Task: estimate the DFT-r2SCAN result for Be3S4Tl2 (Ibam).
Answer: energy of formation -0.9 eV per atom

Task: estimate the r²SCAN+rVV10 result for AgBrI8 (C2).
Answer: net moment 0.0 μB per atom

In experiments on LiZnVO4 (spinel, Fd-3m), the density is 4.34 g/cm³ (high-pressure spinel form, X-ray density).
Q: What does DFT-r2SCAN give for lithium zinc vanadate (I-4)?
A: The density is 3.47 g/cm³, the energy above competing phases is 54 meV/atom and the cohesive energy is 5.00 eV/atom.

Q: What does DFT-r2SCAN give for CuI3V (P63/m)?
A: The net moment is 0.0 μB per atom.

Task: estimate the r²SCAN0 result for TlBaScF6 (F-43m).
Answer: calculated least direct gap 8.05 eV, density 4.40 g/cm³ and energy above competing phases 98 meV/atom

Q: What does DFT-r2SCAN give for Ir2SiZr3 (Fd-3m)?
A: The net moment is 0.0 μB per atom.

Q: What does a fit to the RPA's screening (on r²SCAN's bands) give for calcium dichloride (P-3m1)?
A: The inverse range of the screening is 1.29 Å⁻¹.

Q: What does DFT-r2SCAN give for Dy4Rh7Sn6 (Im-3m)?
A: The density is 10.43 g/cm³, the energy above competing phases is -20 meV/atom and the states at Fermi level is 0.49 per eV per atom.

Q: What does DFT-PBE give for Eu2Si4N7 (F-43m)?
A: The shear modulus is 61.8 GPa and the Young's modulus is 162 GPa.

When AsRhSb (arsenopyrite, P21/c) is measured, the density is 8.55 g/cm³ (298 K).
Q: What does r²SCAN+rVV10 give for AsRhSb (Pmn21)?
A: The density is 8.44 g/cm³, the energy above competing phases is 79 meV/atom, the cohesive energy is 4.38 eV/atom and the states at Fermi level is 0.26 per eV per atom.

In the lab, Ba2CaMoO6 (Fm-3m) shows a volume of 14.71 Å³/atom (diffraction).
Q: What does DFT-HSE06 give for Ba2CaMoO6 (I4/m)?
A: The volume is 15 Å³ per atom.

Task: estimate the r²SCAN+U result for MnO6Sr2Tc (I4/m).
Answer: volume 12 Å³ per atom